r²SCAN run on TeSe3 [P4/mmm, No. 123] finished: average vF = 12.64 10⁵ m/s
PBEsol run on rock-salt strontium sulfide finished: cell volume per atom = 26.6 Å³ per atom [measured: volume = 27.27 Å³/atom (diffraction)]